Simulation summary

* MnP-type GeNi, ε_[100] = -1.6%, uniaxial: PBEsol cell volume per atom 13.0 Å^3/atom; vs expt.: unstrained GeNi (Pnma): volume = 13.40 Å³/atom (diffraction)
* ordered Zr$_{0.5}$Ti$_{0.5}$N (space group C2/m), atomic ordering with C2/m symmetry: PBEsol cell volume per atom 10.6 Å^3/atom